Computed values

We ran r²SCAN on CsRbO (F4̄3m) ((001) biaxial strain, ε = -0.5%) and found that its strain energy per atom is 0.397 meV per atom and its direction-averaged in-plane stress σip (positive for tension) is -0.362 GPa.
In experiments on unstrained Lu2Ti2O7 (Fd-3m), the density is 7290 kg/m³. When pyrochlore Lu2Ti2O7 (Fd-3m) (-2% biaxial strain in the (001) plane) is calculated with PBEsol, the theoretical density is 7.801 g cm⁻³, the average nearest-neighbour interatomic distance is 1.982 angstrom, the shortest Lu–X distance (X in the first shell) is 2.129 angstrom, the longest Lu–neighbour distance in the first coordination sphere is 2.382 angstrom and the strain perpendicular to the (001) plane is 1.358 %.
When HfSiO4 (I41md) is calculated with HSE06, the calculated min. direct gap is 5.097 eV.
We ran HSE06 on Zr₂P₃I₃ (Pm) and found that its calculated E_gap is 0.00 eV.
We ran PET-OMAD-S (machine-learned potential) on Al₆PAs₄Sb (R3) and found that its lowest zone-center optical phonon frequency (negative if imaginary) is 62.49 cm⁻¹.
When Mo₃ReS₅Se₃ (P3m1) (uniaxially strained by +2% along [11̄00]) is calculated with PBE+D3(BJ), the density of states within about 0.4 eV of the Fermi energy is 0.241 states/eV per atom, the near-EF spin polarization is 17.62 %, the largest on-site spin moment is 0.338 Bohr magnetons, the strain energy per atom is 3.136 meV per atom and the applied uniaxial stress (σ > 0 for tension) is 2.733 GPa.
When a sheet of BiInSb4Te9 (-0.8% biaxial strain in its plane) is calculated with HSE06@PBE (remark: doubtful), the EA is 4.41 eV.
When a freestanding sheet of GaSb (gallium antimonide) (cell parameters taken from AlSb) is calculated with r²SCAN, the calculated E_gap is 0.00 eV.
We ran PBEsol on PbCaHf2O6 (P4/mmm) (remark: doubtful) and found that its orientationally averaged effective hole mass (harmonic average) is 0.516 m0.
When ZrCoP (F4̄3m) is calculated with LDA, the E_form is -1.12 eV atom⁻¹.
When L12 NdPt₃ is calculated with PBEsol, the E_form is -0.81 eV atom⁻¹.
Experiment gives unstrained ZnS (P63mc) a volume of 19.81 Å³/atom (diffraction). We ran PBEsol on wurtzite zinc sulfide (P6₃mc) (uniaxially strained by +3% along [11̄00]) and found that its volume per atom is 19.5 Å³ per atom.